formula & symmetry & case & method & remark & result & experiment \\
\hline
AlGa$_2$In$_2$As$_2$Sb$_3$ & Cm & - & MACE-MPA-0+D3(BJ) (machine-learned potential) & - & formation energy -0.14 eV per atom & - \\
MgScIrSi & F-43m & - & GGA-PBEsol & - & computed smallest direct gap 1.044 eV & - \\
TiN & - & (001)-plane biaxial strain: +1.5%, cell clamped out of plane & HSE & - & density of states within about 0.2 eV of the Fermi level 0.343 states/eV per atom; mean Fermi velocity 8.800 10⁵ m/s & - \\
B$_4$PAsSb$_2$ & R3m & -1% [11$\bar{2}$0] uniaxial strain & r²SCAN & without LO-TO splitting & highest zone-center phonon frequency 762 cm⁻¹ & - \\
Al$_2$Ga$_2$B$_2$Sb$_3$P$_3$ & C2 & - & LAK & doubtful: it includes the strain energy of another functional's geometry & formation energy -0.07 eV per atom & - \\
AgKRbAs & P2$_1$/m & - & r²SCAN & - & volume 31.4 Å³ per atom & - \\
PtSr$_2$Ge & Amm2 & - & OFR2 & - & computed band gap 0.00 eV & - \\
CuRu$_2$Mo$_3$ & P4/mmm & - & TPSS & - & density of states within about 0.2 eV of the Fermi level 0.954 states/eV per atom & - \\
TeO$_3$ & R$\bar{3}$c & -1.6% [0001] uniaxial strain & r²SCAN & - & lattice constant a 4.971 Å; lattice constant c 12.85 Å; density 6.360 g/cm³; mean distance to the nearest neighbour 1.911 Å; shortest distance from Te to its first shell of neighbours 1.911 Å; longest distance from Te to its first shell of neighbours 1.911 Å & unstrained TeO3 (R-3c): a = 4.901, c = 13.03 Å (powder X-ray diffraction), density 5.07 g/cm³ \\
Co$_3$FeCa$_2$Si$_2$P$_2$ & C2 & +2.4% (001) biaxial strain & GGA-PBEsol & without LO-TO splitting & highest zone-center phonon frequency 401 cm⁻¹ & - \\
CuTaTi & P4/nmm & pressure: 9 GPa & r²SCAN & - & lattice constant a 3.152 Å; lattice constant c 8.878 Å; density 11.01 g/cm³; mean distance to the nearest neighbour 2.637 Å; shortest distance from Cu to its first shell of neighbours 2.547 Å; longest distance from Cu to its first shell of neighbours 2.615 Å & - \\
CoNi3Cu2Sn2 & Fmmm & at 6 GPa & SevenNet-0 (machine-learned potential) & without LO-TO splitting & highest zone-center phonon frequency 268 cm⁻¹ & - \\
PtAuSrSi$_2$ & I$\bar{4}$m2 & - & TM & - & volume 18.7 Å³ per atom & - \\
CdCsP & P$\bar{6}$m2 & - & HSE03 & - & computed band gap 0.78 eV & - \\
Mo$_2$TiS$_4$Se$_2$ & P$\bar{3}$m1 & - & rVV10+SOC & - & computed band gap 0.00 eV & - \\
rutile IrO$_2$ & - & -1.5% [001] uniaxial strain & GGA-PBEsol & - & volume 10.5 Å³ per atom & unstrained IrO2 (P42/mnm): volume 10.68 Å³/atom (diffraction) \\
Al$_3$FeMn$_2$ & P4/mmm & shear strain of +4.5% between the [001] and [110] directions & GGA-PBEsol & - & lowest optical phonon at the zone centre (negative if imaginary) 160.9 cm⁻¹ & - \\
AlGa$_2$InAs$_4$ & Pmm2 & - & rVV10 & doubtful: it includes the strain energy of another functional's geometry & formation energy -0.30 eV per atom & - \\
Al$_3$CuNbTi & R3m & - & LAK & - & computed band gap 0.00 eV & - \\
ZnBa$_2$Si & R3m & keeping the Ba$_2$AuSi lattice & r²SCAN & - & density of states within about 0.2 eV of the Fermi level 0.709 states/eV per atom; mean Fermi velocity 2.393 10⁵ m/s; Drude plasma energy (mean over directions) 1.610 eV; Drude plasma energy (in the basal plane) 1.662 eV; Drude plasma energy (along c) 1.500 eV; resistivity times mean free path, ρλ (mean over directions) 52.42 10⁻¹⁶ Ω m² & - \\
C15 Co$_2$Ti & - & - & HSE & - & lowest optical phonon at the zone centre (negative if imaginary) -77.63 cm⁻¹ & - \\
Al$_2$InPAs$_2$ & I$\bar{4}$m2 & pressure: 3 GPa & LDA & - & volume 22.2 Å³ per atom & - \\
Zn$_5$CaTe$_6$ & P3m1 & - & MACE-MPA-0 (machine-learned potential) & without LO-TO splitting & highest zone-center phonon frequency 226 cm⁻¹ & - \\
wurtz-stannite CdAg$_2$SiS$_4$ & - & +1.6% (010) biaxial strain & PET-OMAD-S+D3(BJ) (machine-learned potential) & - & energy relative to the unstrained cell 2.150 meV/atom; mean in-plane stress, positive in tension 1.093 GPa & - \\